DFT results

trigonal MgZn2O3 in P3m1, #156, ordered P3m1 structure with 17% unlike-atom pairs by rigid-ion Morse (force field) → cell volume per atom 11.8 Å^3/atom
trigonal Al3PN4 in P3m1, #156 by PET-MAD-S 1.6 (machine-learned potential) → cell volume per atom 10.6 Å^3/atom
Ta3VW2N6 in Pmm2, -1.5% biaxial strain in the (001) plane by PBEsol → cell volume per atom 9.9 Å^3/atom
trigonal InGa3Te2Se2 in P3m1, #156, -1.6% isotropic strain within the (0001) plane by PBE+D4 → cell volume per atom 27.6 Å^3/atom
tetragonal CdSnSSe in P4/mmm, #123, under 3 GPa by LDA → cell volume per atom 21.6 Å^3/atom
tetragonal lanthanum copper oxytelluride in P4/nmm, #129 by r²SCAN → cell volume per atom 20.4 Å^3/atom
trigonal titanium disulfide in P-3m1, #164 by LDA → cell volume per atom 17.4 Å^3/atom; vs observed: volume = 18.96 Å³/atom (diffraction)
hexagonal Pd2Ge in P63/mmc, #194 by revPBE → cell volume per atom 15.6 Å^3/atom
tetragonal PtCuAl4 in P4/mmm, #123 by PET-MAD-S 1.6 (machine-learned potential) → cell volume per atom 16.7 Å^3/atom
cubic boron arsenide by PET-OMat-S+D3(BJ) (machine-learned potential) → cell volume per atom 13.6 Å^3/atom; vs observed: volume = 13.63 Å³/atom (diffraction)
trigonal GePbCSn in P3m1, #156 by r²SCAN → cell volume per atom 22.4 Å^3/atom
LaScAl2O6 in R32 by MACE-MPA-0 (machine-learned potential) → cell volume per atom 10.5 Å^3/atom
monoclinic Si8C5Ge3 in Pm, #6, under 10 GPa by PBEsol → cell volume per atom 12.5 Å^3/atom
Ni4HfZrSi4 in Cmmm, +1% uniaxial strain along [010] by PET-OMat-S (machine-learned potential) → cell volume per atom 13.7 Å^3/atom
trigonal MoReS4 in P-3m1, #164, under 0.5 GPa by PBE+D3(BJ) → cell volume per atom 16.8 Å^3/atom
K5LiSe3 in P-62m, at 3 GPa by PBE → cell volume per atom 30.2 Å^3/atom
Ca2HfZrS6 in R3 by PET-OMAD-S (machine-learned potential) → cell volume per atom 23.0 Å^3/atom
cubic nonacobalt octasulfide in Fm-3m, #225, +1.5% isotropic strain within the (110) plane by PBEsol → cell volume per atom 13.4 Å^3/atom; vs observed: unstrained Co9S8 (Fm-3m): volume = 14.39 Å³/atom (diffraction)
tetragonal Ti4TaC5 in I4/mmm, #139 by LDA → cell volume per atom 10.0 Å^3/atom
monoclinic GeSi2O6 in C2, #5, [001] axis strained uniaxially by +2.4% by LDA → cell volume per atom 12.3 Å^3/atom
trigonal HfV2C2Si in P3m1, #156, -2.4% isotropic strain within the (0001) plane by PET-OMat-S (machine-learned potential) → cell volume per atom 11.7 Å^3/atom
rhombohedral lithium bismuthate in R-3c, #167 by SevenNet-l3i5 (machine-learned potential) → cell volume per atom 12.6 Å^3/atom
Cu3PBi in P-6m2 by PBE+D3 → cell volume per atom 19.9 Å^3/atom
cubic In4Sb3As in P-43m, #215 by PET-MAD-S 1.6 (machine-learned potential) → cell volume per atom 33.2 Å^3/atom
monoclinic AuSb4 in C2/c, #15 by LDA → cell volume per atom 26.3 Å^3/atom
YTiO3 in R-3c by PBEsol → cell volume per atom 11.3 Å^3/atom; vs observed: YTiO3 (Pnma): volume = 11.55 Å³/atom (293 K, diffraction)
Zn3S2Se in P3m1 by PBE → cell volume per atom 21.3 Å^3/atom
tetragonal Ba2InPO6 in P4/mmm, #123 by PET-OMAD-S (machine-learned potential) → cell volume per atom 13.1 Å^3/atom
wurtzite CdTe in P63mc, at 1.5 GPa by vdW-DF-cx → cell volume per atom 33.2 Å^3/atom; vs observed: CdTe (F-43m) at ambient pressure: volume = 34.01 Å³/atom (diffraction)
HfMoPt8 in P-1, +2.4% uniaxial strain along [001] by PET-MAD-S 1.6 (machine-learned potential) → cell volume per atom 15.8 Å^3/atom
rhombohedral LaBiAl2O6 in R32, #155, -1.5% isotropic strain within the (0001) plane by PET-OMAD-S (machine-learned potential) → cell volume per atom 10.6 Å^3/atom
tetragonal LiPbAs in P42/mmc, #131 by SevenNet-0 (machine-learned potential) (remark: doubtful: it relaxed to a cell whose proportions differ from the given one's by over 8%) → cell volume per atom 29.0 Å^3/atom